1. Cu (space group Fm-3m, #225), biaxially strained by +1.6% in the (001) plane: GGA-PBEsol density 9.266 g cm⁻³, mean nearest-neighbour (NN) spacing 2.509 Å, minimum distance from Cu to its nearest neighbors 2.509 Å, maximum first-shell Cu–neighbour separation r_max 2.560 Å, perpendicular strain ε_⊥ along the (001) normal -2.424 % [experiment: unstrained Cu (fcc, Fm-3m): density = 8.94 g/cm³]
2. γ-MoC: GGA-PBEsol density 8.810 g cm⁻³, mean nearest-neighbour (NN) spacing 2.182 Å, a-axis lattice constant 2.892 Å, unit-cell parameter c 2.809 Å, mean Mo-site bond distance (CN = 6) 2.182 Å [experiment: density = 8.65 g/cm³ (γ, hexagonal), a = 2.898, c = 2.809 Å (γ, hexagonal, possibly oxygen-stabilised)]
3. Ag₃LaB₂ (space group P6/mmm, #191): GGA-PBEsol density 8.643 g cm⁻³, mean nearest-neighbour (NN) spacing 2.448 Å, a-axis lattice constant 5.837 Å, unit-cell parameter c 3.152 Å, mean Ag-site bond distance (CN = 4) 2.307 Å
4. 1T-NbTe2 (space group P-3m1): GGA-PBEsol density 7.589 g cm⁻³, mean nearest-neighbour (NN) spacing 2.782 Å, a-axis lattice constant 3.629 Å, unit-cell parameter c 6.679 Å, mean Nb-site bond distance (CN = 6) 2.782 Å [experiment: NbTe2 (P-3m1): a = 3.66 Å (nanostructure); NbTe2 (hexagonal): density = 7.6 g/cm³ (298 K)]
5. LaGa2 (space group P6/mmm): r²SCAN density 6.440 g cm⁻³, mean nearest-neighbour (NN) spacing 2.768 Å, a-axis lattice constant 4.294 Å, unit-cell parameter c 4.494 Å, mean La-site bond distance (CN = 12) 3.346 Å [experiment: a = 4.32, c = 4.4 Å (AlB2 type)]
6. Heusler SnNi₂Sc: GGA-PBEsol density 7.920 g cm⁻³, mean nearest-neighbour (NN) spacing 2.675 Å, a-axis lattice constant 6.177 Å, mean Ni-site bond distance (CN = 8) 2.675 Å [experiment: a = 6.228 Å (diffraction)]
7. VCl₂ (space group Fm-3m, #225): GGA-PBEsol density 3.564 g cm⁻³, mean nearest-neighbour (NN) spacing 2.642 Å, a-axis lattice constant 6.101 Å, mean Cl-site bond distance (CN = 4) 2.642 Å [experiment: VCl2 (hexagonal, P-3m1): density = 3.09 g/cm³]
8. TiZrN₂ (space group P4/mmm, #123), superlattice, 1/1 stacking: GGA-PBEsol density 6.489 g cm⁻³, mean nearest-neighbour (NN) spacing 2.197 Å, a-axis lattice constant 3.120 Å, unit-cell parameter c 4.394 Å, average distance d_avg from Zr to the 6 nearest atoms 2.203 Å, average distance d_avg from Ti to the 6 nearest atoms 2.203 Å
9. β1-AlCu₃, biaxially strained by +0.8% in the (001) plane: GGA-PBEsol density 7.523 g cm⁻³, mean nearest-neighbour (NN) spacing 2.499 Å, minimum distance from Cu to its nearest neighbors 2.499 Å, maximum first-shell Cu–neighbour separation r_max 2.499 Å, perpendicular strain ε_⊥ along the (001) normal -1.448 %
10. NaTl-type ZnLi (space group Fd-3m, #227): GGA-PBEsol density 4.318 g cm⁻³, mean nearest-neighbour (NN) spacing 2.624 Å, a-axis lattice constant 6.059 Å, mean Zn-site bond distance (CN = 8) 2.624 Å [experiment: a = 6.222 Å (NaTl type (B32))]
11. B2 MgLi: GGA-PBEsol density 1.307 g cm⁻³, mean nearest-neighbour (NN) spacing 2.955 Å, a-axis lattice constant 3.412 Å, mean Mg-site bond distance (CN = 8) 2.955 Å
12. 3R-CuYO₂: GGA-PBEsol density 5.087 g cm⁻³, mean nearest-neighbour (NN) spacing 1.920 Å, a-axis lattice constant 3.512 Å, unit-cell parameter c 16.91 Å, mean Y-site bond distance (CN = 6) 2.267 Å [experiment: a = 3.533, c = 17.136 Å (delafossite)]
13. hexagonal close-packed Lu: GGA-PBEsol density 10.58 g cm⁻³, mean nearest-neighbour (NN) spacing 3.330 Å, a-axis lattice constant 3.446 Å, unit-cell parameter c 5.341 Å, mean Lu-site bond distance (CN = 12) 3.388 Å [experiment: density = 9.84 g/cm³ (hexagonal, 298 K), a = 3.5, c = 5.56 Å (hcp, 298 K)]
14. Mo₃Nb (space group Fm-3m, #225): GGA-PBEsol density 10.01 g cm⁻³, mean nearest-neighbour (NN) spacing 2.738 Å, a-axis lattice constant 6.323 Å, average distance d_avg from Mo to the 8 nearest atoms 2.738 Å, average distance d_avg from Nb to the 8 nearest atoms 2.738 Å
15. GaAl₂Cu₃O₆ (space group C2/m, #12): GGA-PBEsol density 5.532 g cm⁻³, mean nearest-neighbour (NN) spacing 1.873 Å, a-axis lattice constant 5.010 Å, b lattice parameter 8.677 Å, unit-cell parameter c 5.908 Å, β (conventional cell) 106.4 degrees
16. c-BP, biaxially strained by -0.75% in the (110) plane: GGA-PBEsol density 3.044 g cm⁻³, mean nearest-neighbour (NN) spacing 1.945 Å, minimum distance from P to its nearest neighbors 1.945 Å, maximum first-shell P–neighbour separation r_max 1.953 Å, perpendicular strain ε_⊥ along the (110) normal 0.209 % [experiment: unstrained BP (cubic, F-43m): density = 2.97 g/cm³]